Simulation summary

Ca2Bi2S7 (space group Imma) by GAM → volume 26.4 Å³ per atom
rhombohedral Ca₃O₆S (space group R-3) by DFT (PBEsol) → volume 11.2 Å³ per atom
triclinic C₁₀H₆Br₂AgI₄N₂ (space group P-1), at 2 GPa by HSE06+D3(BJ) → volume 15.8 Å³ per atom
Tl3AsS3 (space group R3m), -1.6% biaxial strain in the (0001) plane by DFT (PBEsol) → volume 25.3 Å³ per atom [experimental value: unstrained Tl3AsS3 (R3m): volume = 26.41 Å³/atom (diffraction)]
YLu2Sc3Pd6 (space group Immm), +0.5% uniaxial strain along [001] by DFT (PBEsol) → volume 18.7 Å³ per atom
monoclinic C₇H₃F₂N (space group P2₁/m) by rVV10 → volume 11.3 Å³ per atom [experimental value: volume = 11.80 Å³/atom (172 K, diffraction)]
AlB2-type B₂Ta, +3% biaxial strain in the (10-10) plane by MS2 → volume 9.5 Å³ per atom [experimental value: unstrained B2Ta (P6/mmm): volume = 8.93 Å³/atom (diffraction)]
orthorhombic CuNiY (space group Pmma) by HSE06 hybrid DFT → volume 17.9 Å³ per atom
trigonal AlGa₇Se₆Te₂ (space group P3m1) by rev-vdW-DF2 → volume 26.3 Å³ per atom
P3Cl14Br (space group I4/m), -1% uniaxial strain along [110] by DFT (PBEsol) → volume 25.9 Å³ per atom
tetragonal AgTe₂Zn (space group I-42d), +1.5% uniaxial strain along [110] by DFT (PBEsol) → volume 28.9 Å³ per atom
tetragonal CdHgS₈Si₂Tl₄ (space group P-42m) by r2SCAN meta-GGA → volume 24.9 Å³ per atom
monoclinic S₃Sb₃ScTe₃ (space group Pm) by r²SCAN+D3(BJ) → volume 28.9 Å³ per atom
tetragonal AsBaFHg (space group P4/nmm), at 4.5 GPa by DFT-LDA → volume 20.3 Å³ per atom
monoclinic GaIn₃P₂Sb₂ (space group Pm) by DFT (PBEsol) → volume 28.4 Å³ per atom
orthorhombic FeGe₃Mn₂ (space group Cmmm) by r2SCAN meta-GGA → volume 14.9 Å³ per atom
AgAl2Se4 (space group P-42m) by AM05 → volume 25.0 Å³ per atom
As2SSe2 (space group C2/m), at 2 GPa by PET-OMAD-S+D3(BJ) (machine-learned potential) → volume 19.9 Å³ per atom
cubic CuInNi₄ (space group F-43m) by DFT (PBEsol) → volume 12.2 Å³ per atom
rhombohedral AgNi₂Sn₄ (space group R-3m) by PET-OMat-S (machine-learned potential) → volume 20.5 Å³ per atom
Al2Te3 (space group I41md), +2.4% uniaxial strain along [110] by HSE06 hybrid DFT → volume 36.0 Å³ per atom
monoclinic AsS₂Sb₂ (space group C2/m), +4.5% biaxial strain in the (100) plane by HSE06+D3 → volume 25.7 Å³ per atom [experimental value: unstrained AsS2Sb2 (C2/m): volume = 24.04 Å³/atom (diffraction)]
monoclinic CrCuS₃Sr (space group P2₁/m), spins parallel by vdW-DF2 → volume 20.7 Å³ per atom
FeNiPt6 (space group I4/mmm) by EAM (force field) → volume 13.9 Å³ per atom
rutile NbO₂ by r2SCAN meta-GGA → volume 11.8 Å³ per atom [experimental value: NbO2 (I41/a): volume = 11.69 Å³/atom (diffraction)]
monoclinic Au₂LaMgZn₂ (space group C2/m) by r2SCAN meta-GGA → volume 20.5 Å³ per atom
trigonal ScSe₃Si (space group P-31m) by PET-OMAD-S+D3(BJ) (machine-learned potential) → volume 22.1 Å³ per atom
A15 Mo3Si (space group Pm-3n), -1.5% uniaxial strain along [001] by PET-OMAD-S (machine-learned potential) → volume 14.2 Å³ per atom [experimental value: unstrained Mo3Si (Pm-3n): volume = 14.64 Å³/atom (diffraction)]
L10 FeNi (space group P4/mmm) by r2SCAN meta-GGA → volume 11.2 Å³ per atom [experimental value: volume = 11.49 Å³/atom (diffraction)]
rhombohedral Ge₂Si₃Sn₂ (space group R3m), +1.6% biaxial strain in the (0001) plane by SCAN → volume 25.4 Å³ per atom
hexagonal Cd₂RuZr₆ (space group P-62m) by DFT-LDA → volume 20.3 Å³ per atom
MgTlO6Br (space group P312) by SevenNet-0 (machine-learned potential) → volume 12.4 Å³ per atom